Q: What does DFT (PBEsol) give for ferruccite (NaBF4) (Cmcm)?
A: The a-axis length is 6.829 Å, the unit-cell parameter b is 6.170 Å, the lattice parameter c is 6.835 Å, the calculated density is 2.533 g/cm3, the avg. NN distance rNN is 1.559 Å and the smallest first-neighbour distance of sodium is 2.305 Å.
When it is measured, a = 6.842, b = 6.272, c = 6.795 Å (293 K, synchrotron powder XRD, on the paper's own axes) and the density is 2.4 g/cm³ (ferruccite).

Task: estimate the r2SCAN meta-GGA result for orthorhombic OsRhPtNi (Pmmm, no. 47) (ε_biax = +1.2% in the (010) plane).
Answer: a-axis length 3.791 Å, unit-cell parameter b 3.740 Å, lattice parameter c 3.854 Å, calculated density 16.62 g/cm3, avg. NN distance rNN 2.663 Å and smallest first-neighbour distance of nickel 2.663 Å

Q: What does r2SCAN meta-GGA give for rhombohedral Cd4PbTe5 (R-3m, no. 166) (1.5 GPa)?
A: The a-axis length is 4.316 Å, the lattice parameter c is 53.03 Å, the calculated density is 7.539 g/cm3, the avg. NN distance rNN is 3.031 Å, the smallest first-neighbour distance of cadmium is 3.004 Å and the longest Cd–X distance (X = first-shell neighbor) is 3.047 Å.

Q: What does r2SCAN meta-GGA give for hexagonal Cs2Zn2AsP (P-6m2, no. 187)?
A: The a-axis length is 4.175 Å, the lattice parameter c is 11.75 Å, the calculated density is 4.706 g/cm3 and the avg. NN distance rNN is 2.865 Å.